Calculations on AlB2-type LuB2 with optB86b-vdW yield an energy of formation of -0.75 eV/atom.
Calculations on hexagonal In2BP3O12 [P6_3/m, No. 176] with PBEsol yield an energy of formation of -2.17 eV/atom.
Calculations on LaNiO2 [P4/mmm] with revTPSS yield an elastic constant C33 of 247 GPa, an elastic constant C44 of 50.4 GPa and an elastic constant C66 of 80.0 GPa.
Calculations on orthorhombic In4Te3 [Pnnm, No. 58] with MS2 yield an energy of formation of -0.25 eV/atom. Experiment gives it a formation enthalpy of -235.5 kJ/mol, or -0.3487 eV/atom (powder, 298.15 K, bomb calorimetry of the reaction with Te to InTe).
With HSE06+D3, we obtain for monoclinic RbAuCl4 [C2/c, No. 15] a lattice constant a of 12.187 Å, a lattice constant b of 5.734 Å, a lattice constant c of 9.870 Å and a cell angle β of 101.56 degrees. In the lab, RbAuCl4 (C2/c) shows b = 5.902 Å (crystal structure determination, on the paper's own axes).
Calculations on otavite (CdCO3) [R-3c] with LAK yield a bulk modulus of 108 GPa. When CdCO3 (R-3c) is measured, the bulk modulus is 97 GPa (calcite structure, powder, 300 K, high-pressure energy-dispersive XRD).
With HSE06, we obtain for inverse spinel CuFe2O4 [Imma, No. 74] a volume of 10.5 Å³/atom.
With B3LYP, we obtain for K2Mn(SO4)2·2H2O [P-1] (on the r2SCAN+U structure) a calculated least direct gap of 6.07 eV.
With revPBE+D3, we obtain for half-Heusler TiPtSn [F-43m] a volume of 19.2 Å³/atom. Measurements on it find a volume of 19.48 Å³/atom (diffraction).
Calculations on orthoferrite YbFeO3 with HSE06 yield a spin moment of Yb of 0.99 μB and a spin moment of Fe of 3.98 μB.
Calculations on hexagonal Hg3AsS4Cl [P6_3mc, No. 186] (geometry optimized with r2SCAN) with PBEsol-1/2 yield a calculated least direct gap of 2.51 eV.
With r2SCAN, we obtain for orthorhombic NaGe3P3 [Pmc2_1, No. 26] a volume of 22.8 Å³/atom. As measured, it has a volume of 22.51 Å³/atom (93 K, diffraction).
With PBEsol-1/2, we obtain for alpha-BiTaO4 (geometry optimized with r2SCAN) a calculated least direct gap of 5.18 eV. Experiment gives BiTaO4 (P-1) a band gap of 2.77 eV (powder, UV-visible diffuse reflectance).
Calculations on rock-salt EuSe [Fm-3m] with PET-OMat, Reuss's bound at 300 K, on a structure that the potential relaxed and DFT didn't yield a bulk modulus of 40 GPa. In experiments on EuSe (Fm-3m), the bulk modulus is 53 GPa (cubic).
With vdW-DF3-opt2, we obtain for orthorhombic BeAl2O4 [Pnma, No. 62] an isotropic shear modulus of 154 GPa, an isotropic Young's modulus of 374 GPa, an isotropic Poisson's ratio of 0.219, an elastic constant C11 of 418 GPa, an elastic constant C12 of 118 GPa and an elastic constant C13 of 105 GPa. Experiment gives it a shear modulus of 160 GPa (single crystal, aggregate average of measured single-crystal elastic constants), a Young's modulus of 451 GPa (alexandrite) and a Poisson's ratio of 0.3.
With LDA, we obtain for gamma-Ge3N4 [Fd-3m, No. 227] a volume of 9.7 Å³/atom.